HSE06 run on radium strontium oxide (Ra₄SrO₅) (I4/m) finished: theoretical bandgap energy = 3.30 eV
HSE06 run on orthorhombic Cd₂SnO₄, sheared by +3.6% between the [001] and [010] axes finished: theoretical bandgap energy = 2.11 eV
PBEsol run on NbCuNi6 (Cmmm), at 2 GPa finished: theoretical bandgap energy = 0.00 eV
mBEEF run on ScIn2YN4 (R3m) finished: theoretical bandgap energy = 1.63 eV
HISS run on In (I4/mmm), +2% uniaxial strain along [001], other dimensions held finished: theoretical bandgap energy = 0.00 eV [experimental value: unstrained In (I4/mmm): band gap = 0 eV (a metal, no gap)]
B1WC run on wurtsalt ZnZrN₂ (P3m1) finished: theoretical bandgap energy = 3.25 eV
PBEsol run on hexagonal NbB₂, sheared by +3.6% between the [112̄0] and [0001] axes finished: theoretical bandgap energy = 0.00 eV [experimental value: unstrained NbB2 (AlB2 type, P6/mmm): band gap = 0 eV (a metal, no gap)]
TM run on tin lead chloride (Sn₃PbCl₈) (Cm) finished: theoretical bandgap energy = 2.90 eV
HSE06 run on Sr-Cd compound SrCd₄ (I4/mmm), lattice parameters set to SrIn₄ values finished: theoretical bandgap energy = 0.00 eV
LDA run on zirconium tantalum aluminum carbide (ZrTa₂AlC₂) (P6₃mc) finished: theoretical bandgap energy = 0.00 eV
HISS run on monoclinic Cu2GeS3 (Cc), +1.5% biaxial strain in the (001) plane finished: theoretical bandgap energy = 1.99 eV [experimental value: unstrained Cu2GeS3 (Cc): band gap = 1.59 eV (exciton photoluminescence)]
TPSSh run on mercury zinc cadmium selenide (HgZnCdSe₃) (Cc), uniaxial strain ∥ [010]: -2% finished: theoretical bandgap energy = 0.94 eV
vdW-DF-C09 run on Ruddlesden-Popper Sr2TiO4 (I4/mmm) finished: theoretical bandgap energy = 2.00 eV [experimental value: band gap = 3.52 eV (powder, 295 K, diffuse reflectance)]
r²SCAN run on Ba₂Ca₂As₂O (I4/mmm) finished: theoretical bandgap energy = 0.84 eV
HSE06 run on niobium carbide (Nb₃C) (Cmcm) finished: theoretical bandgap energy = 0.00 eV
r²SCAN run on barium nickel oxide (BaNiO₂) (Cmcm), sheared by +3.6% between the [001] and [010] axes finished: theoretical bandgap energy = 0.85 eV